{"compound": "YLu3Sb2S2", "space_group": "Cm", "method": "DFT-HSE06", "electronic density of states near the Fermi level (within about 0.2 eV) [states/eV per atom]": 0.327}
{"compound": "CdInGaSe₂Te₂", "space_group": "No. 5", "system": "+2.4% uniaxial strain along [001], other dimensions held", "method": "DFT-PBEsol", "strain energy [meV per atom]": 2.353, "axial stress under uniaxial loading (tensile positive) [GPa]": 1.020}
{"compound": "TaMo₆", "space_group": "No. 166", "system": "+2% biaxial strain in the (0001) plane, other dimensions held", "method": "DFT-PBEsol", "remark": "without LO-TO splitting", "highest-frequency Γ mode without LO–TO splitting [cm⁻¹]": 222}
{"compound": "ordered LiSr₀.₅Ca₀.₅Sb", "space_group": "No. 164", "method": "DFT-HSE06", "calculated direct band gap [eV]": 1.678}
{"compound": "orthorhombic indium monosulfide", "method": "HLE17", "calculated bandgap [eV]": 1.29, "measured": "band gap = 2.11 eV (orthorhombic, single crystal, 10 K, optical absorption)"}
{"compound": "BiSbOS₂", "space_group": "No. 129", "system": "-3% biaxial strain in the (001) plane", "method": "SevenNet-l3i5+D3(BJ) (machine-learned potential)", "remark": "without LO-TO splitting", "highest-frequency Γ mode without LO–TO splitting [cm⁻¹]": 518}
{"compound": "Pd₃Al", "space_group": "No. 221", "system": "on the lattice of Pd3In", "method": "DFT-r2SCAN", "average nearest-neighbor distance [Å]": 2.828, "average distance from the Al site to its 12 nearest neighbors [Å]": 2.828}
{"compound": "AsP₇", "space_group": "No. 1", "method": "vdW-DF2", "volume [A^3/atom]": 23.4}
{"compound": "SnPtS₂Te₂", "space_group": "No. 156", "method": "LDA (VWN)", "calculated bandgap [eV]": 0.00}
{"compound": "LiHg₂BSe₄", "space_group": "No. 82", "system": "+3% biaxial strain in the (001) plane", "method": "DFT-r2SCAN", "volume [A^3/atom]": 23.6}
{"compound": "CaAg₂Ga₃", "space_group": "No. 191", "method": "PET-MAD-S 1.6 (machine-learned potential)", "formation energy per atom [eV/atom]": -0.28}
{"compound": "Sr₆S₅Se", "space_group": "No. 12", "method": "MACE-MPA-0 (machine-learned potential)", "volume [A^3/atom]": 28.4}
{"compound": "beta-ZrSi", "space_group": "Cmcm", "method": "DFT-r2SCAN", "unit-cell edge length a [Å]": 3.768, "length of lattice vector b [Å]": 9.946, "lattice parameter c [Å]": 3.761, "theoretical density [g/cc]": 5.623, "average nearest-neighbor distance [Å]": 2.591, "measured": "a = 3.752, b = 9.9, c = 3.749 Å (powder, Debye-Scherrer X-ray diffraction, on the paper's own axes); ZrSi (B27 orthorhombic, Pnma): density = 5.56 g/cm³"}
{"compound": "NaAlSi", "space_group": "No. 129", "method": "PET-OMAD-S (machine-learned potential)", "polycrystalline shear modulus in the Voigt-Reuss-Hill approximation [GPa]": 21.56, "Hill-averaged Young's modulus [GPa]": 54.51, "single-crystal elastic constant C11 [GPa]": 77.45, "single-crystal elastic constant C12 [GPa]": 34.64, "single-crystal elastic constant C13 [GPa]": 19.06, "single-crystal elastic constant C33 [GPa]": 55.55}
{"compound": "ScSbO₄", "space_group": "No. 65", "system": "-3% biaxial strain in the (010) plane", "method": "r²SCAN0", "calculated direct band gap [eV]": 5.235}
{"compound": "CsRbAs2H2", "space_group": "Cm", "method": "r²SCAN+D4", "volume [A^3/atom]": 27.4}